Computed values

Ge<sub>5</sub>Si<sub>2</sub>C(11-20) surface (No. 156), 9.4 Å thin film | PBEsol (remark: doubtful: the cells may differ in a second way, such as a distortion that only some of them made, so their differences needn't come from the stated change) | surface formation energy 0.44 J/m²
HfSi<sub>3</sub>O<sub>8</sub> (No. 12), N<sub>O</sub> (site 2 of 3), 12.5% N-doped | PW91 | total spin magnetic moment of the cell 1 Bohr magnetons | max. atomic spin moment m<sub>s</sub> 0.501 Bohr magnetons
hexagonal Ni<sub>3</sub>Sn(0001) surface, 4.2 Å thin film | PBEsol | surface formation energy 1.62 J/m²
Pb<sub>3</sub>S<sub>2</sub>Se(001) surface (No. 71), 19.0 Å thin film | LDA (remark: doubtful: it includes the strain energy of another functional's geometry) | surface formation energy 0.69 J/m²
BiSbTe<sub>3</sub> (No. 160), two-dimensional (2D) nanosheet, 1 ML | r²SCAN+D3(BJ) | calculated minimum vertical band gap 1.192 eV
Ru2GeSi (P21), (100) surface, 9.6 Å film | PBEsol | vacuum work function 4.75 eV
Zr2VN3 (P-3m1), (10-10) surface, 8.1 Å film | LDA (remark: doubtful) | DOS within ~0.2 eV of E<sub>F</sub> 0.516 states/eV per atom
CdZn<sub>2</sub>S<sub>2</sub>Se (No. 44), Cd<sub>Zn</sub><sup>×</sup> (next to 4 S), simulation box of 30 atoms | HSE06@PBE | calculated widest band gap in the vicinity of the Fermi level 2.237 eV | calculated gap between the highest occupied and lowest unoccupied levels 2.237 eV
Hf<sub>4</sub>N<sub>3</sub>(100) surface (No. 139), 4.5 Å thin film | PBEsol (remark: doubtful) | DOS within ~0.2 eV of E<sub>F</sub> 0.316 states/eV per atom
Rb<sub>2</sub>PtC<sub>2</sub>(11-20) surface (No. 164), 11.0 Å thin film | PBEsol | ionization energy 2.06 eV
Cd<sub>2</sub>Ti<sub>3</sub>O<sub>8</sub> (No. 166) | MACE-MPA-0 (machine-learned potential) | volume per atom 13.3 Å³ per atom
Cs3KF4 (Pm-3m) | PBEsol | electron effective mass 0.44 m_e
ordered HfS<sub>0.5</sub>SeTe<sub>0.5</sub> (No. 156), I<sub>Se</sub> (site 2 of 2), 12.5% I-doped | r²SCAN+D3(BJ) | a-axis lattice constant 3.771 Å | c lattice constant 12.77 Å | avg. dopant–NN distance (3 neighbors) 2.939 Å | atomic volume change ΔΩ/Ω<sub>0</sub> 1.537 %
ordered Zr<sub>0.5</sub>Hf<sub>0.5</sub>O<sub>2</sub> (No. 115), Va<sub>Hf</sub><sup>×</sup>, simulation box of 24 atoms | PBEsol | total spin magnetic moment of the cell 4 Bohr magnetons | max. atomic spin moment m<sub>s</sub> 0.625 Bohr magnetons
Ga2SeS, neutral S-on-Se antisite in a sheet, 32-atom cell | HSE06 | ionization energy 6.51 eV
ordered Ge<sub>0.5</sub>Si<sub>0.5</sub>O<sub>2</sub> (No. 65) | PBEsol | calculated widest band gap in the vicinity of the Fermi level 3.041 eV | calculated gap between the highest occupied and lowest unoccupied levels 3.041 eV
wurtzite indium arsenide(10-10) surface (No. 186), 14.9 Å thin film | r2SCAN | ionization energy 5.08 eV; vs expt.: InAs (F-43m): ionisation energy = 5.31 eV (photothreshold)
ordered AlP<sub>0.2</sub>As<sub>0.6</sub>Sb<sub>0.2</sub>(11-20) surface (No. 160), 8.2 Å thin film | LAK | ionization energy 5.38 eV
zinc blende Si<sub>0.5</sub>Ge<sub>0.5</sub>(110) surface (No. 216), H-passivated thin film, t = 6.0 Å | PBE0@PBE | calculated minimum vertical band gap 2.922 eV
TiNbAlC (P-6m2), neutral C vacancy, 32-atom cell, from the pure elements | r2SCAN | formation enthalpy 3.35 eV
HfTiS2Se2 (Pm) | PBE+D3(BJ) | a-axis lattice constant 5.825 Å | unit-cell parameter b 3.544 Å | c lattice constant 6.137 Å | density 5.878 g/cm³ | mean nearest-neighbor separation 2.491 Å | mean separation ⟨d⟩ between titanium and its 6 closest neighbors 2.504 Å
Al<sub>5</sub>N<sub>3</sub>As<sub>2</sub>(100) surface (No. 119), 3.5 Å thin film | PBE | electron affinity χ 3.51 eV
platinum disulfide (No. 164), two-dimensional (2D) nanosheet, 3L | PBE+D3(BJ) | lowest q = 0 optical phonon frequency ν<sub>opt</sub> (minus sign if imaginary) 23.22 cm⁻¹
molybdenum sulfide selenide (No. 6), two-dimensional (2D) nanosheet, 1 ML | LDA+SOC | calculated electronic band gap 1.46 eV; vs expt.: MoSeS (P3m1): band gap = 1.96 eV (film, 1 layer, 13 K, scanning tunnelling spectroscopy)
ordered Cd<sub>0.5</sub>Zn<sub>0.5</sub>S(11-20) surface (No. 160), 5.9 Å thin film | HSE06 | electron affinity χ 3.47 eV
Zn<sub>3</sub>S<sub>2</sub>Se(11-20) surface (No. 156), 5.8 Å thin film | PBEsol | calculated electronic band gap 2.16 eV
InGa<sub>5</sub>N<sub>6</sub> (No. 146), Ni<sub>Ga</sub> (site 3 of 3), 1 in every 10 substituted | MACE-MPA-0 (machine-learned potential) | substitution energy E<sub>sub</sub> 3.37 eV
AgFeMo<sub>2</sub>O<sub>8</sub> (No. 3), Va<sub>O</sub><sup>×</sup> (site 1 of 4), simulation box of 24 atoms | PBE (remark: not the ground state) | total spin magnetic moment of the cell 8 Bohr magnetons | max. atomic spin moment m<sub>s</sub> 3.353 Bohr magnetons
ordered Ga<sub>0.5</sub>Al<sub>0.5</sub>P<sub>0.5</sub>Sb<sub>0.5</sub>(11-20) surface (No. 156), 8.2 Å thin film | r2SCAN | ionization energy 5.28 eV
ordered Hf<sub>0.5</sub>Zr<sub>0.5</sub>N(010) surface (No. 12), 7.9 Å thin film | PBE | mean nearest-neighbor separation 2.172 Å | film thickness t from the outermost nuclear positions 6.243 Å | minimum interatomic distance 2.072 Å
MnPtSb (F-43m), (110) surface, 4.3 Å film | PBE | vacuum work function 4.31 eV
GaAlS<sub>3</sub>(001) surface (No. 12), 6.9 Å thin film | PBE | calculated minimum vertical band gap 2.104 eV